According to r²SCAN+rVV10, RbAu2 [Pmma, #51] has a volume of 27 Å^3/atom. In the lab, LiCoO2 (R-3m) shows a volume of 8.04 Å³/atom (298 K, diffraction). At the r²SCAN+U level, LiCoO2 [R3m, #160] shows a volume of 8 Å^3/atom. According to r2SCAN meta-GGA, La2RuCuI [R3m] has a volume of 28 Å^3/atom. According to r2SCAN meta-GGA, K3GaP2 [Ibam] has a volume of 29 Å^3/atom. Experiment gives SrAgBi (P63/mmc) a volume of 29.10 Å³/atom (diffraction). According to r²SCAN+rVV10, SrAgBi [P6_3/mmc, #194] has a volume of 30 Å^3/atom. In experiments on NaNO2 (Imm2), the volume is 13.92 Å³/atom (diffraction). At the r2SCAN meta-GGA level, NaNO2 [Imm2, #44] shows a volume of 13 Å^3/atom. At the rev-vdW-DF2 level, PbGeBr2Cl2 [P2_1/m, #11] shows a volume of 29 Å^3/atom. At the r2SCAN meta-GGA level, BaPr2Zn4S8 [P2/m, #10] shows a volume of 25 Å^3/atom. According to r2SCAN meta-GGA, BaGaO(BO3) [P-6, #174] has a volume of 13 Å^3/atom. In the lab, KICl2 (P21/c) shows a volume of 33.47 Å³/atom (diffraction). At the r²SCAN+rVV10 level, KICl2 [Pnma, #62] shows a volume of 30 Å^3/atom. According to r2SCAN meta-GGA, Ca8Si19O40F12 [P2] has a volume of 13 Å^3/atom. At the r2SCAN meta-GGA level, Y3In [Pm-3m, #221] shows a volume of 29 Å^3/atom. According to r²SCAN+D4, LiLuCl4 [P2/c, #13] has a volume of 24 Å^3/atom. According to r2SCAN meta-GGA, TiCu2P2 [P-3m1, #164] has a volume of 14 Å^3/atom. According to r2SCAN meta-GGA, ThPt2B2C [I4/mmm] has a volume of 13 Å^3/atom. As measured, Cu3PSe4 (Pmn21) has a volume of 20.39 Å³/atom (diffraction). According to r2SCAN meta-GGA, Cu3PSe4 [Pmn21] has a volume of 20 Å^3/atom. According to r²SCAN+D4, N2BrCl [Imma] has a volume of 29 Å^3/atom. At the HSE06 hybrid DFT level, SrCdSnO4 [P2/m, #10] shows a volume of 14 Å^3/atom. According to r2SCAN meta-GGA, ErCd2Ga [Cmcm, #63] has a volume of 22 Å^3/atom. According to r²SCAN+rVV10, LiNbO2F2 [C2, #5] has a volume of 12 Å^3/atom. At the GGA-PBE level, LiIr2Ga [Fm-3m, #225] shows a volume of 13 Å^3/atom. At the r2SCAN meta-GGA level, Sc2Mg6SnC [P3m1] shows a volume of 22 Å^3/atom. According to r2SCAN meta-GGA, NaLuO2 [R-3m] has a volume of 13 Å^3/atom. Experimentally, CsGeI3 (R3m) has a volume of 42.79 Å³/atom (293 K, diffraction). At the r2SCAN meta-GGA level, rhombohedral perovskite CsGeI3 shows a volume of 45 Å^3/atom.